DFT results

Formula & Space group & System & Functional & Remark & Result & experimental value \\
\hline
HfSiO4 & Cmmm & - & DFT (PBEsol) & - & static dielectric constant 22 & HfSiO4 (I41/amd): static permittivity 9.71 (powder, LCR meter at 1 MHz) \\
monoclinic Ca3Ni2O5 & Cm, no. 8 & - & PBE+U & - & volume 13 Å³/atom & - \\
tetragonal aluminum arsenate & P-421m, no. 113 & - & HSE06 hybrid DFT & - & calculated minimum direct band gap 3.612 eV & - \\
trigonal HfSnPtSe6 & P3m1, no. 156 & - & SevenNet-0+D3(BJ) (machine-learned potential) & - & ΔE_f -0.7 eV/atom & - \\
rhombohedral HgCd2Zn2S5 & R3m, no. 160 & - & DFT (PBE) & - & calculated minimum direct band gap 0.649 eV & - \\
wurtzite SiGe & P63mc & - & DFT (PBEsol) & - & ΔE_f 0.0 eV/atom & - \\
LuYO3 & P63/mmc & - & RPBE & - & calculated minimum direct band gap 3.269 eV & - \\
monoclinic NbPdCo2Si4 & Pm, no. 6 & at a pressure of 8 GPa & DFT (PBEsol) & - & unit-cell parameter a 4.467 angstrom; cell parameter along the b axis 3.783 angstrom; lattice parameter c 5.812 angstrom; theoretical density 7.282 g/cm3; avg. NN distance r_NN 2.332 angstrom; mean distance d_avg of the 16 nearest atoms from the Nb site 2.863 angstrom & - \\
YGaAl4N6 & Cm & -0.5% biaxial strain in the (001) plane & rev-vdW-DF2 & - & calculated bandgap energy 2.8 eV & - \\
hexagonal KYAu10 & P6/mmm, no. 191 & - & DFT (PBEsol) & - & ΔE_f -0.3 eV/atom & - \\
trigonal LaYTe3 & P3m1, no. 156 & - & DFT (PBEsol) & - & volume 34 Å³/atom & - \\
magnetite (Fe3O4) & Fd-3m & at 2 GPa & DFT (PBEsol) & - & volume 10 Å³/atom & Fe3O4 (Fd-3m) at ambient pressure: volume 10.56 Å³/atom (diffraction) \\
monoclinic SnPtS2Se2 & Pm, no. 6 & - & PBE+D3(BJ) & - & ΔE_f -0.4 eV/atom & - \\
WMo7N8 & Cm & -3% biaxial strain in the (010) plane & SevenNet-0 (machine-learned potential) & - & volume 10 Å³/atom & - \\
rhombohedral ScGaMgO4 & R3m, no. 160 & - & MACE-MPA-0 (machine-learned potential) & - & shear modulus (VRH average) 63.47 GPa; Young's modulus E in the Hill approximation 167.3 GPa; elastic constant C11 241.7 GPa; elastic constant C12 124.1 GPa; elastic constant C13 104.9 GPa; elastic constant C33 229.9 GPa & - \\
cubic Pb2ZrNbO6 & Fm-3m, no. 225 & - & MACE-MPA-0 (machine-learned potential) & without LO-TO splitting & highest-frequency Γ mode without LO–TO splitting 672 1/cm & - \\